PET-OMAD-S (machine-learned potential) gives Na2HgTe2 (space group I4/mmm) a V/N of 35.8 Å^3/atom.

Experiment gives unstrained PbSe (Fm-3m) a volume of 28.45 Å³/atom (120 K, diffraction). PET-OMAD-S (machine-learned potential) gives rock-salt PbSe (space group Fm-3m) (-2.4% biaxial strain in the (110) plane) a V/N of 27.7 Å^3/atom.

OFR2 gives tetragonal NbVSi (space group P4/nmm) a V/N of 14.5 Å^3/atom.

r2SCAN-L predicts that tetragonal KNaLiVSe4 (space group I-4) has an enthalpy of formation of -1.10 eV atom⁻¹.